Simulation summary

| Formula | Symmetry | Case | Functional | Result | measured |
|---|---|---|---|---|---|
| BaLa2In2S7 | Pbam | - | optB88-vdW | calculated least direct gap 1.21 eV | - |
| hexagonal MnPtGa | P63/mmc | - | PET-OMATPES (a learned potential that was trained on r²SCAN), at its own relaxed structure and not DFT's | volume 15.1 Å³/atom | volume = 15.08 Å³/atom (diffraction) |
| AlB2-type MgB2 | P6/mmm | - | SCAN, Reuss's bound, as under hydrostatic pressure | bulk modulus 151 GPa | bulk modulus = 142.5 GPa (ceramic, resonant ultrasound spectroscopy) |
| BaV2O5(SeO3) | Pnma | - | r²SCAN0 | calculated band gap 4.31 eV | band gap = 2.13 eV (powder, UV-vis diffuse reflectance) |
| Fe2P-type Pt2Ge | P-62m | - | PBEsol | volume 15.2 Å³/atom | - |
| scheelite-type sodium periodate | - | - | revPBE+D3 | static permittivity 8.4 | static permittivity = 6.3 (scheelite structure, polycrystal, 298 K) |
| L12 ScPt3 | Pm-3m | - | r²SCAN, corrected for spin-orbit coupling | energy of formation -1.09 eV/atom | formation enthalpy = -380 kJ/mol |
| full-Heusler Co2TiSn | - | - | r²SCAN+D4 | net moment 0.50 μB/atom | saturation moment per atom = 0.49 μB (full Heusler) |
| ZnS2 | Pa-3 | - | vdW-DF-cx | energy of formation -0.47 eV/atom | - |
| pyrochlore Y2Ti2O7 | Fd-3m | on the r2SCAN structure | B3LYP | calculated least direct gap 4.75 eV | - |
| Ba2V4Te3O18 | C2/c | based on the r2SCAN crystal structure | CAM-B3LYP | calculated least direct gap 7.29 eV | - |
| rock-salt barium telluride | - | after r2SCAN+rVV10 structural relaxation | G0W0 from r²SCAN, plus r²SCAN's shift by spin-orbit coupling | calculated least direct gap 3.16 eV | - |